Calculated properties

r2SCAN+D3(BJ)-ATM predicts that Re₃S₅Se [P3m1, trigonal] has a computed energy band gap of 0.00 eV.
r2SCAN+rVV10 gives Ca₄NAsTe [Cmcm, orthorhombic] a volume per atom of 24.3 Å3/atom.
M11-L predicts that TaPd₂P₂ [P3̄m1, trigonal] (on the lattice of ZrPd2P2) has a near-Fermi-level density of states (DOS, window half-width ≈ 0.2 eV) of 0.532 states/eV per atom.
N12 gives LiCaBN₂ [I4̄m2, tetragonal] a K0 of 66 GPa.
PET-OMat-S (machine-learned potential) gives RuPd3 [Pm-3m] a K0 of 179 GPa.
RS-DDH gives AgInP2Se5S [P1] a computed energy band gap of 1.71 eV.
BLYP gives PbSiO₃ [Pm3̄m, cubic] (-1.5% biaxial strain in the (001) plane) a strain energy Es of 3.055 meV per atom and a direction-averaged in-plane stress σip (positive for tension) of -3.046 GPa.
SCAN predicts that fluorite-type PtAl2 [Fm-3m] has a formation energy of -1.17 eV per atom. When PtAl2 (Fm-3m) is measured, the formation enthalpy is -252 kJ/mol (quoted from the de Boer and Pretorius compilations).
PET-OMat-S (machine-learned potential) gives AlB2-type YB2 [P6/mmm] a volume per atom of 12.1 Å3/atom. When it is measured, the volume is 11.98 Å³/atom (diffraction).
MACE-MPA-0 (machine-learned potential) predicts that TaTi₂SiC₄ [P3m1, trigonal] (-2.4% uniaxial strain along [0001]) has a lowest Γ-point phonon frequency excluding acoustic modes (imaginary reported as negative) of 75.94 cm⁻¹.
DFT (PBEsol) gives PbGe₃Si₈ [P3m1, trigonal] a C33 of 155.8 GPa, a C44 of 40.88 GPa, a Poisson's ratio (Hill) of 0.255, a longitudinal sound speed in the polycrystalline material of 5.791 km/s, a speed of sound (shear waves, polycrystal) of 3.322 km/s and an elastic Debye temperature θD of 392.3 K.
r2SCAN meta-GGA gives Sr₄GeS₅ [I4, tetragonal] (at 2 GPa) a direction-averaged optical dielectric constant of 5.263, a static refractive index n(0) averaged over directions of 2.294 and a double refraction (ne − no) of -0.081.
HSEsol gives SrCaMn₄Ge₄ [Cmmm, orthorhombic] a computed energy band gap of 0.00 eV.
optPBE-vdW gives In3GaAl2N6 [P3m1] a K0 of 144 GPa.
DFT (PBEsol) predicts that RbTaF₆ [Fm3̄m, cubic] (+2% uniaxial strain along [111]) has a computed energy band gap of 6.66 eV.
HSE06 hybrid DFT gives trigonal Li₂ZrF₆ a computed energy band gap of 9.15 eV.
DFT (PBEsol) gives Y2Sc2AlN5 [R-3m] a K0 of 196 GPa.
r2SCAN+D3(BJ)+SOC gives K2Li2TiTe4 [C222] a formation energy of -1.13 eV per atom.
r2SCAN meta-GGA predicts that MgHfN₂ [I4₁/amd, tetragonal] has a volume per atom of 11.1 Å3/atom.
HISS predicts that Pb₆SSe₅ [C2/m, monoclinic] (remark: doubtful) has a hole effective mass (harmonic mean over directions) of 0.129 m_0.
r2SCAN+D3(BJ) predicts that MgVI₃Br [C2/m, monoclinic] has a hole effective mass (harmonic mean over directions) of 2.435 m_0, a largest normal-mode wavenumber at the simulation cell's Brillouin-zone center of 258.1 cm⁻¹, a highest spin moment of any atom of 2.778 μB and an enthalpy of mixing ΔH_mix from the P2/m end members MgVI₄ and MgVBr₄ of 8.424 meV per atom.
rVV10 predicts that Hf2Zr2Se3S2Te3 [Pm] has a formation energy of -1.20 eV per atom.
r2SCAN meta-GGA predicts that Ti₂Zn [P6̄2m, hexagonal] (on the lattice of Ti2Al) has a ρλ figure of merit for c-axis transport of 14.75 10⁻¹⁶ Ω m².
HSE06+D3 gives TlCl₂Br [Cm, monoclinic] a computed energy band gap of 2.99 eV.
r2SCAN+SOC predicts that BaRh₃Al₂ [P6/mmm, hexagonal] (on the lattice of BaRh3Sn2) (remark: doubtful: the k-mesh, or the interpolation on it, may be too coarse) has a near-Fermi-level density of states (DOS, window half-width ≈ 0.2 eV) of 0.527 states/eV per atom.
GAM gives Al₃Y₂GaN₆ [P6̄m2, hexagonal] a hole effective mass (harmonic mean over directions) of 1.405 m_0.
HSE06+D3 gives S [Cmcm, orthorhombic] (at 2 GPa) a computed energy band gap of 1.70 eV. Experiment gives S (Fddd) at ambient pressure a band gap of 2.6 eV (300 K).
DFT (PBEsol) gives VCu [P2₁/m, monoclinic] an electrical resistivity at 300 K of 24.8 μΩ-cm.
HSE06 hybrid DFT predicts that FrCdICl₂ [P4/mmm, tetragonal] has an average electron effective mass of 0.21 m_0.
DFT (PBEsol) predicts that Ca₂GaSbO₆ [C2/m, monoclinic] has a static dielectric constant of 27.3.
r2SCAN+rVV10 gives Hf3ZrSe5Te3 [P3m1] a volume per atom of 27.3 Å3/atom.
DFT (PBEsol) gives Ruddlesden–Popper K₂SrTa₂O₇ (at 12 GPa) (remark: doubtful: two programs disagree under PBEsol) a static dielectric constant of 30.6.